Simulation summary

Formula  Space group  System  Method  Remark  Result  experiment
K6Si2O7  P21/c  +0.8% uniaxial strain along [010]  DFT-LDA  doubtful  harmonic average of the effective mass of holes over crystal directions 8.001 m_0  -
cubic AgNb  Pm3̄m  -  r2SCAN meta-GGA  -  enthalpy of formation 0.57 eV atom⁻¹  -
Ti2VCu3  P3m1  at 4 GPa  DFT-LDA  -  average volume per atom 12.4 Å³/atom  -
trigonal Al₂InScN₄  P3m1  -2.25% biaxial strain in the (11-20) plane, other dimensions held  GGA-PBE  without LO-TO splitting  highest optical phonon frequency at Γ 809 cm^-1  -
wurtzite boron nitride  -  -3% biaxial strain in the (10-10) plane, other dimensions held  GW (G0W0 from PBE)  -  computed E_g (direct) 10.09 eV  BN (hexagonal (layered), P63/mmc): smallest direct gap = 6.42 eV (film, 300 K, photocurrent excitation spectroscopy)
cubic ZnMg₃O₄  Pm3̄m  +1.6% biaxial strain in the (001) plane  HSE06@PBE  -  computed E_g (direct) 4.663 eV  -
ε-ZrH2  I4/mmm  -  GGA-PBE  -  average volume per atom 9.2 Å³/atom  volume = 9.25 Å³/atom (diffraction)
MgZnO2  P3m1  -  r2SCAN+D4  -  harmonic average of the effective mass of holes over crystal directions 1.280 m_0  -